Computed values

Task: estimate the OFR2 result for Y3C (space group R-3c) (on the lattice of Y3O).
Answer: density of states N(E) averaged over approximately EF ± 0.2 eV 1.339 states/eV per atom

Task: estimate the HSE06+BSE result for RbAgSiF6 (space group P312).
Answer: binding energy of the first direct exciton 3.139 eV

Task: estimate the DFT (LDA) result for h-BN.
Answer: volume 8.7 Å³ per atom
Experiment gives it a volume of 9.04 Å³/atom (diffraction).

Q: What does DFT (LDA) give for ScPdAs (space group F-43m)?
A: The incompressibility is 130 GPa.

Q: What does AM05 give for BaCuSi2P3 (space group P2_1/m) (remark: doubtful: the gap is so narrow that the bands may be inverted)?
A: The effective mass of electrons is 0.26 m₀.

Task: estimate the DFT (PBEsol) result for delta′-NbN (space group P6_3/mmc) (at 10 GPa).
Answer: Debye temperature ΘD from the average sound velocity 778.8 K
As measured, NbN (phase not stated) at ambient pressure has a Debye temperature of 309 K.

Q: What does GAM give for ZrSiO4 (space group P6_3mc)?
A: The computed energy band gap is 4.50 eV.
Measurements on ZrSiO4 (amorphous) find a band gap of 6.0 eV.

Q: What does DFT (PBEsol) give for YPd2Al (space group P6_3/mmc) (shear strain of +2.25% between the [11-20] and [1-100] directions)?
A: The density of states N(E) averaged over approximately EF ± 0.2 eV is 0.559 states/eV per atom, the strain energy per atom is 1.093 meV/atom and the shear stress is 0.853 GPa.

Q: What does DFT (r2SCAN) give for Cd2AlBiO6 (space group R3)?
A: The computed lowest direct band-gap energy E_dir is 1.355 eV.

Q: What does DFT (PBEsol) give for ZnZr (space group P-3m1) (on the lattice of MgZr)?
A: The computed energy band gap is 0.00 eV.

Q: What does optPBE-vdW give for VNb (space group P4/nmm) (remark: without LO-TO splitting)?
A: The top zone-centre optical mode is 248 cm^-1.

Task: estimate the HSE06+D3(BJ) result for NbSn3S8 (space group P-3m1) (at 2 GPa).
Answer: computed energy band gap 0.00 eV